First-principles data

Q: What does MACE-MPA-0 (machine-learned potential) give for Ta<sub>2</sub>Ti<sub>4</sub>C<sub>3</sub>N<sub>3</sub> (P3m1) (remark: without LO-TO splitting)?
A: The highest Γ-point phonon frequency is 703 cm⁻¹.

Task: estimate the DFT-PBEsol result for Ti4Ru (I4/m) (remark: without LO-TO splitting).
Answer: highest Γ-point phonon frequency 288 cm⁻¹

Task: estimate the hybrid DFT (HSE06) result for Sc<sub>2</sub>N (I4<sub>1</sub>/amd) (remark: without LO-TO splitting).
Answer: highest Γ-point phonon frequency 468 cm⁻¹

Q: What does DFT (r2SCAN) give for SrMgZn<sub>2</sub>Ge<sub>2</sub> (P-3m1) (biaxially strained by -0.8% in the (0001) plane) (remark: without LO-TO splitting)?
A: The highest Γ-point phonon frequency is 235 cm⁻¹.

Task: estimate the DFT (r2SCAN) result for orthorhombic tridymite (SiO2) (C2221) (-3% uniaxial strain along [001]) (remark: without LO-TO splitting).
Answer: highest Γ-point phonon frequency 1268 cm⁻¹
As measured, unstrained SiO2 (rutile (stishovite), P42/mnm) has a highest zone-centre phonon of 967 cm⁻¹ (Raman scattering).

Task: estimate the optB88-vdW result for iron monoboride (P-6m2) (remark: without LO-TO splitting).
Answer: highest Γ-point phonon frequency 613 cm⁻¹

Task: estimate the DFT (r2SCAN) result for Cd<sub>4</sub>ZnSTe<sub>4</sub> (R3m) (remark: without LO-TO splitting).
Answer: highest Γ-point phonon frequency 270 cm⁻¹

Q: What does SevenNet-0 (machine-learned potential) give for Ca<sub>2</sub>MgS<sub>3</sub> (P-3m1) (remark: without LO-TO splitting)?
A: The highest Γ-point phonon frequency is 311 cm⁻¹.

Q: What does DFT (r2SCAN) give for Ca<sub>4</sub>ZnCuO<sub>6</sub> (C2/m) (remark: without LO-TO splitting)?
A: The highest Γ-point phonon frequency is 676 cm⁻¹.

Q: What does DFT-PBEsol give for InAl<sub>3</sub>P<sub>3</sub>Sb (Pmm2) (remark: without LO-TO splitting)?
A: The highest Γ-point phonon frequency is 419 cm⁻¹.

Q: What does DFT-PBEsol give for HgSc2Se2Te2 (C2, #5) (+1.5% biaxial strain in the (001) plane) (remark: without LO-TO splitting)?
A: The highest Γ-point phonon frequency is 275 cm⁻¹.

Q: What does DFT (LDA) give for B2 NiAl (Pm-3m) (-1% uniaxial strain along [110]) (remark: without LO-TO splitting)?
A: The highest Γ-point phonon frequency is 318 cm⁻¹.

Task: estimate the DFT (r2SCAN) result for SnCSi (Imm2) (+2.4% biaxial (001) strain at constant perpendicular cell length) (remark: without LO-TO splitting).
Answer: highest Γ-point phonon frequency 573 cm⁻¹

Q: What does SevenNet-0 (machine-learned potential) give for LiCa4Ga3N6 (Im-3m) (remark: without LO-TO splitting)?
A: The highest Γ-point phonon frequency is 782 cm⁻¹.

Q: What does r2SCAN+rVV10 give for GeBi4Te7 (P-3m1) (-2.4% uniaxial strain along [11-20]) (remark: without LO-TO splitting)?
A: The highest Γ-point phonon frequency is 155 cm⁻¹.

Q: What does EAM (force field) give for CoNi<sub>5</sub> (P-62m) (using the CoPd<sub>5</sub> cell parameters) (remark: without LO-TO splitting)?
A: The highest Γ-point phonon frequency is 140 cm⁻¹.

Task: estimate the DFT (r2SCAN) result for RuAgZn<sub>2</sub> (P4/mmm) (using the RuCuZn<sub>2</sub> cell parameters) (remark: without LO-TO splitting).
Answer: highest Γ-point phonon frequency 287 cm⁻¹

Task: estimate the PET-OMAD-S (machine-learned potential) result for CsHgZn<sub>3</sub>As<sub>3</sub> (Pmm2) (remark: without LO-TO splitting).
Answer: highest Γ-point phonon frequency 206 cm⁻¹

Q: What does hybrid DFT (HSE06) give for NiAs-type barium oxide (biaxially strained by -1% in the (11-20) plane) (remark: without LO-TO splitting)?
A: The highest Γ-point phonon frequency is 443 cm⁻¹.
In experiments on unstrained BaO (Fm-3m), the highest zone-centre phonon is 146 cm⁻¹ (infrared TO mode).

Task: estimate the DFT-PBEsol result for Cu2O (Pn-3m) (+3% uniaxial strain along [110]) (remark: without LO-TO splitting).
Answer: highest Γ-point phonon frequency 658 cm⁻¹
As measured, unstrained Cu2O (cuprite, Pn-3m) has a highest zone-centre phonon of 605 cm⁻¹ (single crystal, infrared reflectance with Kramers-Kronig transformation).

Q: What does DFT (r2SCAN) give for YZnSn2 (P4/nmm) (-1% biaxial strain in the (001) plane) (remark: without LO-TO splitting)?
A: The highest Γ-point phonon frequency is 186 cm⁻¹.

Task: estimate the DFT (r2SCAN) result for Mg<sub>2</sub>ScSn (P4/mmm) (+2.4% biaxial (001) strain at constant perpendicular cell length) (remark: without LO-TO splitting).
Answer: highest Γ-point phonon frequency 261 cm⁻¹

Q: What does DFT-PBEsol give for IrRhPt<sub>4</sub>Al<sub>6</sub> (I4/mmm) (remark: without LO-TO splitting)?
A: The highest Γ-point phonon frequency is 366 cm⁻¹.

Task: estimate the SevenNet-l3i5 (machine-learned potential) result for CaPdSn (P4/nmm) (remark: without LO-TO splitting).
Answer: highest Γ-point phonon frequency 158 cm⁻¹